Calculated properties

| Crystal | Symmetry | Case | Functional | Remark | Result | measured |
|---|---|---|---|---|---|---|
| Sn4Se3Te | - | sheet, +1.5% biaxial strain in its plane | r2SCAN meta-GGA | - | E_vac − E_VBM 4.76 eV | - |
| Cd4S2SeTe | Pmm2, orthorhombic | - | Stillinger-Weber (force field) | - | V/N 27.6 Å3/atom | - |
| A15 Nb3Si | - | -0.75% (001) biaxial strain | DFT-LDA | - | calculated band gap 0.00 eV | unstrained Nb3Si (A15, Pm-3n): band gap 0 eV (a metal, no gap) |
| In4GaAlAs6 | Cm | - | DFT (PBEsol) | - | enthalpy of formation -0.24 eV/atom | - |
| Pd2Pt2Ba2As3 | I-4m2, tetragonal | - | PET-MAD-S 1.6 (machine-learned potential) | - | isotropic shear modulus μ (Hill approximation) 34.84 GPa; E_VRH 92.66 GPa; elastic stiffness coefficient c11 136.8 GPa; elastic stiffness coefficient c12 59.06 GPa; elastic stiffness coefficient c13 69.49 GPa; elastic stiffness coefficient c33 149.4 GPa | - |
| CuNiCoZr | Pmmm, orthorhombic | - | r2SCAN meta-GGA | - | transverse elastic wave velocity in the polycrystal 3.080 km/s; Debye temperature (elastic) 435.0 K | - |
| Sc2Ti2Ir3 | R-3m | - | vdW-DF | doubtful: it includes the strain energy of another functional's geometry | enthalpy of formation -0.90 eV/atom | - |
| HfS3 | P21/m, monoclinic | +1.5% [100] uniaxial strain | TASK | - | calculated band gap 1.89 eV | unstrained HfS3 (monoclinic P2_1/m, P21/m): band gap 2.45 eV (single crystal, UV-VIS absorption) |
| AlCu2Ti | P63/mmc, hexagonal | biaxially strained by +1.5% in the (0001) plane, cell otherwise fixed | PET-OMat-S (machine-learned potential) | - | E_strained − E_unstrained 6.120 meV atom⁻¹; average in-plane stress (tensile positive) 4.452 GPa | - |
| Fe2La3O7 | I4/mmm, tetragonal | - | r2SCAN+rVV10 | - | electronic DOS in a window of about ±0.4 eV centered on the Fermi energy 0.305 states/eV per atom; spin polarisation near the Fermi level -68.29 %; maximum spin magnetic moment on a single atom 3.601 Bohr magnetons | - |
| Mo8Hf | I4/mmm, tetragonal | - | HISS | - | electronic DOS in a window of about ±0.2 eV centered on the Fermi energy 0.335 states/eV per atom | - |
| Rb2SiSb2 | Ibam, orthorhombic | +1% (010) biaxial strain | DD-r2SCANH | - | calculated band gap 1.56 eV | - |
| Zn3La4 | R-3, rhombohedral | - | PET-OMAD-S (machine-learned potential) | - | isotropic shear modulus μ (Hill approximation) 8.24 GPa; E_VRH 23.38 GPa; elastic stiffness coefficient c11 70.93 GPa; elastic stiffness coefficient c12 42.57 GPa; elastic stiffness coefficient c13 29.90 GPa; elastic stiffness coefficient c33 89.85 GPa | - |
| LiHSe | Cc, monoclinic | - | r2SCAN meta-GGA | - | median of the energy distribution of optical transitions 7.680 eV | - |
| Zn5HgS5Se | P3m1, trigonal | -1.6% [0001] uniaxial strain | Stillinger-Weber (force field) | - | E_strained − E_unstrained 1.594 meV atom⁻¹; uniaxial stress (tension positive) -1.538 GPa | - |
| cubic MgO2 | - | - | TM | - | effective mass of electrons 1.91 m0 | - |